{"formula": "MoSeTe", "sg": "P6₃mc", "xc": "PBE+D3(BJ)", "cell volume per atom [A^3/atom]": 22}
{"formula": "rock-salt PbSe", "case": "+0.8% uniaxial strain parallel to [110]", "measured": "unstrained PbSe (Fm-3m): volume = 28.45 Å³/atom (120 K, diffraction)", "xc": "GFN1-xTB (tight binding)", "cell volume per atom [A^3/atom]": 26}
{"formula": "Zr₃GeO₈", "sg": "I4̄2m", "case": "-1% uniaxial strain parallel to [100]", "measured": "unstrained Zr3GeO8 (I-42m): volume = 10.91 Å³/atom (diffraction)", "xc": "rigid-ion Morse (force field)", "cell volume per atom [A^3/atom]": 11}
{"formula": "MgZnO2", "sg": "Pmn21", "case": "+3% uniaxial strain along [010]", "xc": "rigid-ion Morse (force field)", "cell volume per atom [A^3/atom]": 12}
{"formula": "Cd₆S₄SeTe", "sg": "P3m1", "xc": "Stillinger-Weber (force field)", "cell volume per atom [A^3/atom]": 27}
{"formula": "CoAgCu₂", "sg": "R3m", "xc": "EAM (force field)", "cell volume per atom [A^3/atom]": 13}
{"formula": "Hf₃BC₂", "sg": "I4/mmm", "case": "at 4 gigapascals", "xc": "DFT (PBE)", "cell volume per atom [A^3/atom]": 13}
{"formula": "Ge₅S₂Se₃", "sg": "Immm", "case": "at 0.5 gigapascals", "xc": "DFT (PBE)", "cell volume per atom [A^3/atom]": 22}
{"formula": "TaMoC₂", "sg": "P6̄m2", "case": "at 3 gigapascals", "xc": "DFT (PBEsol)", "cell volume per atom [A^3/atom]": 10}
{"formula": "Sn₃Si₄Ge₇", "sg": "R3m", "case": "R3m atomic arrangement with 43% mixed pairs", "xc": "MACE-MPA-0 (machine-learned potential)", "cell volume per atom [A^3/atom]": 25}
{"formula": "Na₂Li₃F₅", "sg": "I4/mmm", "xc": "PET-MAD-S 1.6 (machine-learned potential)", "cell volume per atom [A^3/atom]": 10}
{"formula": "rock-salt VC", "sg": "Fm3̄m", "measured": "volume = 9.14 Å³/atom (diffraction)", "xc": "DFT (PBE)", "cell volume per atom [A^3/atom]": 9}